DFT results

Experiment gives undoped CuO3Si (dehydrated dioptase, R-3) a band gap of 3.52 eV (powder, 300 K, UV-VIS reflectance). At the optB86b-vdW+U level, silicon-site lithium (Li_Si) in CuO3Si [Pmma] (25% Li) (remark: not the ground state) shows a calculated largest gap near EF of 1.782 eV and a calculated energy separation between the highest filled and lowest empty states of 0.000 eV. At the HSE06 level, Se substituting for Si in In2Si2O7 [C2/m] (1 in 6) shows a calculated largest gap near EF of 3.774 eV and a calculated energy separation between the highest filled and lowest empty states of 3.774 eV. At the r²SCAN level, CaH2O2-II shows a calculated largest gap near EF of 5.170 eV and a calculated energy separation between the highest filled and lowest empty states of 5.170 eV. At the HSE06+D3(BJ) level, SnH2F2 [P21] shows a calculated largest gap near EF of 4.573 eV and a calculated energy separation between the highest filled and lowest empty states of 4.573 eV. Experiment gives Cl6Rb2Te (Fm-3m) an optical gap of 2.38 eV (300 K, diffuse reflectance). According to HSE06, Cl6Rb2Te [I4/m] has a calculated largest gap near EF of 3.378 eV and a calculated energy separation between the highest filled and lowest empty states of 3.378 eV. At the HSE06 level, molybdenum-site gadolinium (Gd_Mo) in scheelite-type MoO4Sr [I41/a] (1 in 4) shows a calculated largest gap near EF of 2.108 eV, a calculated energy separation between the highest filled and lowest empty states of 0.624 eV, a total spin moment per cell of 4 Bohr magnetons and a largest on-site spin moment of 6.765 Bohr magnetons. According to HSE06, the neutral oxygen interstitial (O_i) in HgSe2Zn [P-4m2] (32-atom cell) has a calculated largest gap near EF of 0.927 eV and a calculated energy separation between the highest filled and lowest empty states of 0.927 eV. At the PBEsol level, Cl5Cs2In [I4mm] shows a calculated largest gap near EF of 3.542 eV and a calculated energy separation between the highest filled and lowest empty states of 3.542 eV. At the HSE06 level, LiSrCuF6 [P312] shows a calculated largest gap near EF of 4.733 eV, a calculated energy separation between the highest filled and lowest empty states of 4.180 eV and a largest on-site spin moment of 1.313 Bohr magnetons. Experiment gives AgCNO (Cmcm) an optical gap of 4.0 eV (optical). According to HSE06+D3, AgCNO [Cmcm] has a calculated largest gap near EF of 3.589 eV and a calculated energy separation between the highest filled and lowest empty states of 3.589 eV. At the HSE06 level, a neutral Sc vacancy (11-fold site) in Sc4N2Se3 [C2/m] (27-atom cell) (remark: doubtful: the moment doesn't fit the electron count, so bands are partly filled on this k-mesh) shows a calculated largest gap near EF of 0.929 eV, a calculated energy separation between the highest filled and lowest empty states of 0.000 eV, a total spin moment per cell of 1.25 Bohr magnetons and a largest on-site spin moment of 0.542 Bohr magnetons. At the HSE06 level, Bi substituting for Mg in MgAl2O4 [Cmcm] (1 in 10) shows a calculated largest gap near EF of 5.237 eV and a calculated energy separation between the highest filled and lowest empty states of 0.000 eV. At the HSE06 level, palladium-site iridium (Ir_Pd) in F5PdSr [C2/c] (1 in 4) shows a calculated largest gap near EF of 1.367 eV, a calculated energy separation between the highest filled and lowest empty states of 1.367 eV, a total spin moment per cell of 1 Bohr magnetons and a largest on-site spin moment of 0.640 Bohr magnetons. According to LC-ωPBE, CMgN2 [R-3m] has a calculated largest gap near EF of 10.52 eV and a calculated energy separation between the highest filled and lowest empty states of 10.52 eV. When Al0.6Ga0.4N (alloy, wurtzite, P63mc) is measured, the band gap is 4.72 eV (film, 295 K, optical transmission). At the HSE06 level, nitrogen-site sulfur (S_N) (site 2 of 3) in Al3Ga2N5 [C2/m] (1 in 20) shows a calculated largest gap near EF of 2.820 eV and a calculated energy separation between the highest filled and lowest empty states of 0.000 eV. At the HSE06 level, antimony-site arsenic (As_Sb) in Br6CaCsSb [P312] (16.7% As) shows a calculated largest gap near EF of 3.819 eV and a calculated energy separation between the highest filled and lowest empty states of 3.819 eV.